With DFT-PBEsol, we obtain for In4AlP2Sb3 (R3m) (+2.25% biaxial strain parallel to (0001)) a volume of 30.6 Å³/atom.

With DFT-PBEsol, we obtain for Ni6SiTe2 (I4mm) a formation energy of -0.33 eV/atom.

With DFT-r2SCAN, we obtain for Hf2TiVO8 (Cm) a largest spin moment on one atom of 1.012 μB.

In the lab, FeCr2S4 (Fd-3m) shows a net moment of 0.269 μB/atom (at 4.2 K, by magnetometry, on a single crystal). With DFT-PBE, we obtain for spinel FeCr2S4 (Fd-3m) (-1.5% biaxial strain in the (001) plane) (remark: not the ground state) a net magnetic moment of 1.37 μB/atom.